Calculated properties

Na3SmCl6 (space group R3)
functional: r2SCAN
G-modulus: 9 GPa
Young's modulus: 25 GPa

BaNdCuTe3 (space group Cmcm, no. 63)
functional: HSE06
remark: 4f levels left out
calculated electronic band gap: 1.17 eV

RbScO2 (space group R-3m, no. 166)
functional: r2SCAN
theoretical density: 4.60 g cm⁻³
signed distance to the hull of all other phases (positive above): -24 meV per atom
E_coh: 5.55 eV atom⁻¹

AlTi4N3 (space group P63/mmc, no. 194)
functional: r2SCAN
surface energy γ of the lowest-energy face in its most stable termination: 1.92 J m⁻²
WF of the most easily formed facet in its most stable termination: 3.48 eV

RbBa4Sb3O(310) slab (space group I4/mcm, no. 140)
functional: r²SCAN+rVV10
remark: may be polar
surface energy per unit area: 0.60 J m⁻²

In2Ga4O9 (space group P-3c1, no. 165), neutral Ga vacancy, Ga-rich
functional: r2SCAN
formation enthalpy: 9.33 eV

Bi4TeS5 (space group Cm, no. 8)
functional: r²SCAN+rVV10
exfoliation energy: 17.1 meV/Å^2

Gd3Pd4Si4 (space group Immm, no. 71)
functional: r²SCAN+rVV10
G-modulus: 46 GPa
Young's modulus: 123 GPa

CdI2-type RhTe2
functional: r²SCAN+rVV10
average volume per atom: 24.1 A^3/atom
measured: RhTe2 (Pa-3): volume 22.27 Å³/atom (diffraction)

sulvanite-type Cu3TaS4 (space group P-43m, no. 215)
functional: r2SCAN
theoretical density: 5.01 g cm⁻³
signed distance to the hull of all other phases (positive above): -64 meV per atom
E_coh: 4.65 eV atom⁻¹

PbMg24Zn4Ni3O32(100) slab (space group I4/mmm, no. 139)
functional: r²SCAN+U
surface energy per unit area: 0.87 J m⁻²

SrZnO2 (space group Pnma), gap: HSE06, wavelength: 589, thickness: 500
functional: r²SCAN with independent particles and HSE06's gap, where absorption reaches 1 per μm
absorption onset (α = 1 μm⁻¹): 3.90 eV

Fe3In3Si2(1-10) slab (space group P-1, no. 2)
functional: r2SCAN
work function: 4.20 eV

Cu2BeGeTe4(102) slab (space group I-4, no. 82)
functional: HSE06, as a correction to r²SCAN
remark: from the mean of two faces 0.5 eV apart
HSE06 ionization potential: 5.34 eV
electron affinity (EA) from the HSE06 hybrid functional: 4.54 eV

GeSiSe3 (space group C2/m, no. 12)
functional: r²SCAN+D4
bulk modulus B0: 24 GPa

YZr4N6 (space group Cmcm, no. 63), dilute Ti solute
functional: r2SCAN
Ti solution energy E_sol: -2.51 eV
enthalpy of solution of Ti at saturation: 0.35 eV
ΔV per Ti atom: -4.9 Å^3

Be32Se31Cl (space group P-43m)
functional: r2SCAN
E_form: -0.91 eV atom⁻¹

Na2Pd3O4 (space group Immm, no. 71)
functional: HSE06
calculated Eg^dir: 2.01 eV

La3B2N3(11-1) slab (space group P2/m, no. 10)
functional: r2SCAN
work function: 1.70 eV

Ca3NCl3 (space group I4132, no. 214)
functional: r2SCAN
theoretical density: 2.58 g cm⁻³
signed distance to the hull of all other phases (positive above): 14 meV per atom
E_coh: 4.34 eV atom⁻¹

YCo2Ge2(105) slab (space group I4/mmm, no. 139)
functional: r2SCAN
surface energy per unit area: 1.43 J m⁻²

In2(CN2)3 (space group R-3c, no. 167)
functional: r²SCAN+rVV10
average volume per atom: 13.9 A^3/atom

CaMg2Rh (space group Pnma, no. 62)
functional: r2SCAN
magnetization M: 0.00 μB per atom

NbMo2O6 (space group P42/mnm, no. 136)
functional: r2SCAN
bulk modulus B0: 225 GPa